Simulation summary

At the PBE+D3(BJ) level, VSnSe4 (space group P-3m1) (-1.2% biaxial strain in the (0001) plane) shows a volume of 22.1 Å³/atom.
According to PBE, TaSiGe (space group F222, #22) has a volume of 15.6 Å³/atom.
At the PBE level, ordered In$_{0.25}$Ga$_{0.75}$P (space group Cm, #8) shows a volume of 22.4 Å³/atom.
According to PBEsol, Mg3S2Se (space group I-4m2) has a volume of 23.7 Å³/atom.
According to PBEsol, AlTaO4 (space group Cmc21) (+2.25% biaxial strain in the (001) plane) has a volume of 12.1 Å³/atom. In the lab, unstrained AlTaO4 (C2/m) shows a volume of 11.73 Å³/atom (diffraction).
At the PBEsol level, MnAu (space group Pm$\bar{3}$m, #221) (remark: not the ground state) shows a volume of 15.7 Å³/atom.
At the PET-OMat-S+D3(BJ) (machine-learned potential) level, tetradymite-type Sb$_{2}$SeTe$_{2}$ shows a volume of 30.0 Å³/atom. Experimentally, it has a volume of 30.32 Å³/atom (302 K, diffraction).
At the PBE+U level, Eu2FeSb2 (space group P63mc) shows a volume of 29.6 Å³/atom.
At the r2SCAN level, half-Heusler NiScSb shows a volume of 18.8 Å³/atom.
According to PBEsol, Pb3TiO5 (space group I4/mcm) has a volume of 15.3 Å³/atom.
According to rev-vdW-DF2, W2Mo2Se7Te (space group Pm) (-0.75% biaxial strain in the (100) plane) has a volume of 21.0 Å³/atom.
At the PBEsol level, TiHfCs$_{2}$Br$_{6}$ (space group P$\bar{3}$m1, #164) shows a volume of 30.7 Å³/atom.
According to r2SCAN, Cs2RbInF6 (space group Fm-3m) has a volume of 21.2 Å³/atom.
According to SevenNet-0 (machine-learned potential), SnSSe (space group R3m, #160) has a volume of 26.3 Å³/atom.
According to LDA, NbTaRuCo5 (space group Pmm2) has a volume of 11.7 Å³/atom.
According to r2SCAN, MgAu (space group P6$_{3}$/mmc, #194) has a volume of 20.6 Å³/atom. In experiments on MgAu (Pm-3m), the volume is 17.31 Å³/atom (diffraction).
At the MACE-MPA-0 (machine-learned potential) level, SnZnO2 (space group P3m1) (remark: doubtful: it relaxed to a cell whose proportions differ from the given one's by over 8%) shows a volume of 17.3 Å³/atom.
At the LDA level, HgCdSSe (space group R3m, #160) shows a volume of 26.1 Å³/atom.
At the MACE-MPA-0 (machine-learned potential) level, PtNa$_{2}$ (space group P6$_{3}$/mmc, #194) shows a volume of 21.5 Å³/atom.
At the PBEsol level, TlAgSe$_{2}$ (space group I$\bar{4}$m2, #119) shows a volume of 23.8 Å³/atom. In the lab, TlAgSe2 (P-31m) shows a volume of 28.01 Å³/atom (diffraction).
At the PBEsol level, TaZrSr$_{2}$O$_{6}$ (space group P4/mmm, #123) shows a volume of 13.6 Å³/atom.
According to SevenNet-l3i5 (machine-learned potential), SnGeSeTe (space group Amm2, #38) has a volume of 28.2 Å³/atom.
According to PBE, Sn$_{2}$CuPd (space group P3m1, #156) has a volume of 19.9 Å³/atom.
At the SevenNet-0 (machine-learned potential) level, RuZrPb$_{2}$O$_{6}$ (space group Fm$\bar{3}$m, #225) shows a volume of 13.7 Å³/atom.
According to PET-OMAD-S (machine-learned potential), Nb$_{2}$TaC$_{3}$ (space group P$\bar{3}$m1, #164) has a volume of 11.0 Å³/atom.
According to PET-OMat-S (machine-learned potential), ZrTi2N3 (space group Cmmm) has a volume of 10.6 Å³/atom.
According to PBEsol, ordered Si$_{0.375}$Ge$_{0.625}$ (space group Pm, #6) (+1% biaxial strain in the (010) plane) has a volume of 22.1 Å³/atom.
At the PBEsol level, ordered In$_{0.6}$Ga$_{0.4}$Sb (space group R3m, #160) (+1.5% biaxial strain in the (0001) plane) shows a volume of 32.9 Å³/atom.
According to GFN1-xTB (tight binding), B20 cobalt monosilicide (space group P2$_{1}$3, #198) has a volume of 11.5 Å³/atom.
According to SevenNet-0 (machine-learned potential), GdGaO$_{3}$ (gadolinium orthogallate) (space group R$\bar{3}$c, #167) has a volume of 11.6 Å³/atom.
At the PBEsol level, PtCu3 (space group C2/m) (-1.5% biaxial strain in the (100) plane) shows a volume of 12.2 Å³/atom.
At the PBEsol level, BiFeO$_{3}$ (bismuth ferrite) (space group R3c, #161) (+0.5% biaxial strain in the (0001) plane) (remark: not the ground state) shows a volume of 11.6 Å³/atom. When unstrained BiFeO3 (R3c) is measured, the volume is 12.47 Å³/atom (295 K, diffraction).